PET-MAD-S 1.6 (machine-learned potential) run on fcc Cu finished: longitudinal wave velocity of the polycrystalline aggregate = 4.554 km/s, speed of sound (shear waves, polycrystal) = 2.193 km/s, Debye characteristic temperature from elastic data = 325.5 K [experiment: longitudinal speed of sound = 4660 m/s (ultrasonic), transverse speed of sound = 2.27 km/s (approximate), Debye temperature = 343 K (compiled low-temperature limit)]
PBE run on La2Sb (No. 139), +1.6% (001) biaxial strain finished: atomic volume = 34.4 A^3/atom [experiment: unstrained La2Sb (I4/mmm): volume = 32.32 Å³/atom (diffraction)]
PBEsol run on hexagonal diamond Si (P63/mmc) finished: C33 = 210.1 GPa, C44 = 47.02 GPa
revPBE+D3 run on Sr2CaO3 (No. 164), -2.4% (0001) biaxial strain finished: atomic volume = 15.6 A^3/atom
PBEsol run on MgSnGe2N4 (No. 8) finished: directionally averaged hole effective mass (harmonic mean) = 0.796 m_0
PET-OMat-S (machine-learned potential) run on Fe3Pd2 (No. 139) finished: lowest zone-center optical phonon frequency (negative if imaginary) = 98.65 cm-1
SCAN run on Ti2NbVS8 (Pmmm), +1.5% shear strain between [010] and [100] finished: net magnetic moment μ = 0.13 Bohr magnetons per atom
r2SCAN run on Ag2CuSn (No. 25) finished: formation energy from the elements = 0.08 eV atom⁻¹